* YSc$_{3}$Ag$_{6}$ (space group Amm2): r2SCAN average volume per atom 20 Å³/atom
* K$_{4}$H$_{2}$ClBr (space group P2/m), -3% biaxial strain in the (001) plane: r²SCAN+D4 average volume per atom 27 Å³/atom
* KIrO2 (space group P63/mmc): PBEsol (remark: doubtful: two programs disagree under PBEsol) average volume per atom 13 Å³/atom
* In3Te2 (space group C2/m): LDA average volume per atom 29 Å³/atom
* Co$_{2}$Pt$_{3}$Cu (space group P4/mmm): r²SCAN+rVV10 average volume per atom 13 Å³/atom
* InGaSSe (space group R3m), -1% biaxial strain in the (0001) plane: PET-OMat-S+D3(BJ) (machine-learned potential) average volume per atom 25 Å³/atom
* Cs$_{3}$Rb$_{3}$Au$_{2}$Br$_{4}$ (space group C2/m): r2SCAN average volume per atom 45 Å³/atom
* HfTaAg (space group P4/nmm): BLYP average volume per atom 20 Å³/atom
* Hf2Co3Al (space group Cmmm): r2SCAN average volume per atom 14 Å³/atom
* ZrIrAuZn (space group I-4m2): PET-OMat-S (machine-learned potential) average volume per atom 17 Å³/atom
* HfNb3N4 (space group I4/mmm): HSE06 average volume per atom 11 Å³/atom
* NiGaP (space group F-43m): r2SCAN average volume per atom 14 Å³/atom
* HfTiAu$_{2}$ (space group P4mm), -1.5% biaxial strain in the (001) plane: HSE12 average volume per atom 18 Å³/atom
* W$_{8}$Hg (space group I4/mmm): PET-MAD-S 1.6 (machine-learned potential) average volume per atom 16 Å³/atom
* C$_{6}$N$_{4}$ (space group P2$_{1}$/c), at 1 GPa: rVV10 average volume per atom 14 Å³/atom
* CsRb3K2As2 (space group P3m1), at 2 GPa: r2SCAN average volume per atom 37 Å³/atom
* Ga$_{2}$Al$_{4}$N$_{5}$P (space group P3m1), +2.25% biaxial strain in the (11-20) plane: PBEsol average volume per atom 12 Å³/atom
* BaBSe$_{3}$ (space group P1): r2SCAN average volume per atom 29 Å³/atom
* In3Al3P2Sb4 (space group P3m1): LDA average volume per atom 28 Å³/atom
* InSnSb (space group P3m1), -1.5% uniaxial strain along [0001]: OFR2 average volume per atom 28 Å³/atom
* WB2 (space group Cmmm): HISS average volume per atom 9 Å³/atom; vs experimental value: WB2 (P6/mmm): volume = 8.03 Å³/atom (diffraction)
* Ga$_{4}$SiGe$_{3}$O$_{14}$ (space group R-3m): SevenNet-0 (machine-learned potential) average volume per atom 10 Å³/atom
* BaSr2CaSe2S2 (space group P2/m): r²SCAN+D3(BJ)-ATM average volume per atom 29 Å³/atom
* Mg3ZnSi2O8 (space group Cm), +3% uniaxial strain along [001]: rigid-ion Morse (force field) average volume per atom 9 Å³/atom
* Li$_{4}$RaSb$_{2}$ (space group R-3m): HSE06 average volume per atom 25 Å³/atom
* V3PdCu (space group Fmm2): PBEsol (remark: doubtful: it relaxed to a cell whose proportions differ from the given one's by over 8%) average volume per atom 13 Å³/atom
* LiScPtSi (space group F-43m): WC average volume per atom 15 Å³/atom
* BaSrMg2SeS3 (space group Pmm2): r2SCAN average volume per atom 25 Å³/atom
* MgCd$_{4}$Se$_{5}$ (space group R3m), +2.4% biaxial strain in the (0001) plane: HISS average volume per atom 29 Å³/atom
* Cr3Si-type Nb$_{3}$Rh, -0.5% uniaxial strain along [110]: optPBE-vdW average volume per atom 17 Å³/atom; vs experimental value: unstrained Nb3Rh (Pm-3n): volume = 16.73 Å³/atom (diffraction)
* Ti$_{5}$Ta (space group P-62m): HISS average volume per atom 17 Å³/atom
* AgAl (space group Pmma): PBEsol average volume per atom 16 Å³/atom; vs experimental value: AgAl (R-3m): volume = 17.18 Å³/atom (diffraction)